Calculated properties

β-MoMgO4 (uniaxial strain ε = +1.5% along [100]) was studied in r2SCAN, where its volume equals 13.4 Å³/atom. Experiment gives unstrained MoMgO4 (C2/m) a volume of 13.23 Å³/atom (293 K, diffraction). Ti4PbSiC2 (space group P-6m2) was studied in HSE12s, where its volume equals 13.9 Å³/atom. Within r2SCAN, In3AlP2Sb2 (space group Pm) is found to have a volume of 28.8 Å³/atom. C10H14N4O3 (space group P-1, no. 2) was studied in rVV10, where its volume equals 9.2 Å³/atom. In experiments on C10H14N4O3 (P-1), the volume is 9.83 Å³/atom (298 K, diffraction). ordered Mg0.5Cd0.5S (space group P4/mmm, no. 123) was studied in BLYP, where its volume equals 20.5 Å³/atom. vanadium hafnium tantalum silicide (VHf2TaSi4) (space group Pmmm, no. 47) was studied in PET-MAD-S 1.6 (machine-learned potential), where its volume equals 15.9 Å³/atom. Within r2SCAN, cesium copper iodide (Cs3Cu2I) (space group P4/mmm, no. 123) is found to have a volume of 43.6 Å³/atom. BaKGeO3F (space group P-6m2, no. 187) was studied in PBEsol, where its volume equals 21.0 Å³/atom. Within rev-vdW-DF2, Al2In2Se3Te (space group Pm, no. 6) is found to have a volume of 28.8 Å³/atom. CaRb2Se2O8 (space group R-3m, no. 166) (biaxial ε_∥ = -2.25%, (0001) plane) was studied in HSE06, where its volume equals 15.5 Å³/atom. Within HSE06, intermetallic Ta2IrAl5 (space group C2/m, no. 12) (uniaxial strain ε = +1.2% along [010]) is found to have a volume of 15.9 Å³/atom. Within GFN1-xTB (tight binding), Sn4SiCGe4 (space group P1, no. 1) (biaxial ε_∥ = +0.5%, (001) plane) is found to have a volume of 23.3 Å³/atom. Within HSE06+D3(BJ), C2H8N4O3 (space group P21/c, no. 14) (at 1 gigapascals) is found to have a volume of 8.1 Å³/atom. In the lab, C2H8N4O3 (P21/c) at ambient pressure shows a volume of 8.65 Å³/atom (293 K, diffraction). Within rVV10, C18H4Cl4N4S4 (space group P-1) is found to have a volume of 13.4 Å³/atom. Measurements on it find a volume of 13.47 Å³/atom (93 K, diffraction). intermetallic Cd5Al2 (space group C2/c, no. 15) was studied in PBEsol, where its volume equals 20.2 Å³/atom. Within PBEsol, Ga4Al2As3Bi3 (space group P3m1, no. 156) is found to have a volume of 27.1 Å³/atom. intermetallic Sc2PtCu2 (space group I4/mmm, no. 139) was studied in PET-OMat-S (machine-learned potential), where its volume equals 16.3 Å³/atom. CoPSe (space group P21/c, no. 14) was studied in r2SCAN, where its volume equals 14.9 Å³/atom. orthorhombic CdCu2GeS4 (biaxial ε_∥ = -1%, (010) plane) was studied in PBEsol, where its volume equals 19.2 Å³/atom. When unstrained CdCu2GeS4 (Pmn21) is measured, the volume is 19.85 Å³/atom (diffraction). strontium titanium oxide (Sr2Ti3O8) (space group C2/m, no. 12) was studied in r2SCAN, where its volume equals 13.4 Å³/atom. Mg2Cd5STe6 (space group Cm) (+1% uniaxial strain along [010]) was studied in PBEsol, where its volume equals 32.2 Å³/atom. intermetallic Zr2PtNi (space group P21/m, no. 11) was studied in PBEsol, where its volume equals 17.5 Å³/atom. Al5InAs3Sb3 (space group P3m1, no. 156) was studied in MACE-MPA-0 (machine-learned potential), where its volume equals 27.5 Å³/atom. Within SevenNet-l3i5 (machine-learned potential), UAgSn (space group P63/mmc) is found to have a volume of 21.8 Å³/atom.